Simulation summary

Formula  Space group  System  Functional  Result  measured
NiCuAl2  P4/mmm  +4.5% biaxial strain in the (001) plane  MS2  electronic DOS in a window of about ±0.2 eV centered on the Fermi energy 0.269 states/eV per atom; average Fermi velocity 8.796 10⁵ m/s  -
Te  Pm3̄m  -  GGA-PBEsol  electronic DOS in a window of about ±0.2 eV centered on the Fermi energy 0.573 states/eV per atom; average Fermi velocity 15.54 10⁵ m/s; ΔE relative to P3221 20.01 meV/atom  -
ReSeTe  -  nanosheet  LDA  electronic DOS in a window of about ±0.2 eV centered on the Fermi energy 0.900 states/eV per atom  -
AgCuAl₃  Cm  +1.6% uniaxial strain along [100]  LDA  electronic DOS in a window of about ±0.2 eV centered on the Fermi energy 0.316 states/eV per atom; total energy per atom referenced to zero strain 1.256 meV/atom; uniaxial tensile stress (negative in compression) 1.436 GPa  -
HfN  P63/mmc  at 5 GPa, started as P63/mmc  LDA  electronic DOS in a window of about ±0.2 eV centered on the Fermi energy 0.250 states/eV per atom  -
Ta  Im-3m  -  r²SCAN  electronic DOS in a window of about ±0.2 eV centered on the Fermi energy 1.255 states/eV per atom; average Fermi velocity 6.178 10⁵ m/s; ħω_p (directional average) 8.848 eV; orientation-averaged ρλ product 4.333 10⁻¹⁶ Ω m²  plasma energy = 7.2 eV (295 K, Drude fit)
Ru₂Rh₃Co₃  P3m1  -  WC  electronic DOS in a window of about ±0.2 eV centered on the Fermi energy 1.252 states/eV per atom; spin polarization near the Fermi level -19.39 %; maximum local spin moment 1.804 Bohr magnetons  -
CsCl-type TiRh  -  -  revTPSS  electronic DOS in a window of about ±0.2 eV centered on the Fermi energy 1.382 states/eV per atom; average Fermi velocity 3.494 10⁵ m/s  -
fluorite-type AuGa₂  -  -  WC  electronic DOS in a window of about ±0.2 eV centered on the Fermi energy 0.312 states/eV per atom; average Fermi velocity 11.23 10⁵ m/s  -
hexagonal WC  P-6m2  -  r²SCAN  electronic DOS in a window of about ±0.2 eV centered on the Fermi energy 0.133 states/eV per atom  -
SbAlAs₂  P3m1  on the lattice of GaAlAs2  GGA-PBE  electronic DOS in a window of about ±0.2 eV centered on the Fermi energy 0.332 states/eV per atom; average Fermi velocity 7.053 10⁵ m/s  -
Mo₄Nb₂N₃  C2/m  -  GGA-PBEsol  electronic DOS in a window of about ±0.2 eV centered on the Fermi energy 0.634 states/eV per atom  -